Crystal & Space group & System & Functional & Remark & Result & expt. \\
\hline
scandium aluminate & R$\bar{3}$ & - & r2SCAN & - & G$_{H}$ 106.5 GPa; modulus of elasticity (Hill average) 274.6 GPa; C$_{11}$ 384.7 GPa; C$_{12}$ 174.0 GPa; C$_{13}$ 123.7 GPa & ScAlO3 (perovskite, Pnma): shear modulus = 140 GPa (isotropic aggregate value) \\
Si3Ge2Sn & Imm2 & +2.4% biaxial strain in the (001) plane, other dimensions held & GFN1-xTB (tight binding) & - & strain energy per atom 13.37 meV atom⁻¹; average of the two in-plane principal stresses (tension taken as positive) 3.430 GPa & - \\
In3GaTeSe3 & Cm & +1% uniaxial strain along [001] & optB86b-vdW & - & calculated electronic band gap 0.17 eV & - \\
In$_{2}$GaAlO$_{6}$ & P$\bar{6}$m2 & +2% biaxial strain in the (11-20) plane, other dimensions held & PBEsol & doubtful & harmonic mean of the directional hole effective masses 1.840 m₀ & - \\
Ca$_{4}$GeN$_{4}$ & P2$_{1}$/c & -1.5% biaxial strain in the (010) plane & r2SCAN & - & calculated smallest direct gap 1.871 eV & - \\
tantala & Cmmm & +0.8% uniaxial strain along [100] & PBEsol & - & calculated electronic band gap 2.07 eV & Ta2O5 (phase not stated): band gap = 4.0 eV (n-type) \\
GeSc2Sb2Te7 & P3m1 & - & rev-vdW-DF2 & - & harmonic mean of the directional hole effective masses 0.292 m₀ & - \\
Eu$_{3}$Tl$_{4}$Si$_{6}$ & P$\bar{3}$m1 & - & PBE+U & - & maximum local spin moment 6.730 μ_B & - \\
iridium monosilicide & P6$_{3}$mc & - & PBEsol & - & enthalpy of formation -0.05 eV per atom & IrSi (Pnma): formation enthalpy = -129 kJ/mol \\
Cd$_{2}$PtZn & P4/mmm & - & PBEsol & - & average volume per atom 17.2 Å^3/atom & - \\
Mg$_{2}$CdZnO$_{4}$ & C2/m & +2% biaxial strain in the (100) plane & r2SCAN & - & strain energy per atom 7.752 meV atom⁻¹; average of the two in-plane principal stresses (tension taken as positive) 5.706 GPa & - \\
B$_{6}$N$_{5}$P & R32 & - & GFN1-xTB (tight binding) & - & average volume per atom 10.2 Å^3/atom & - \\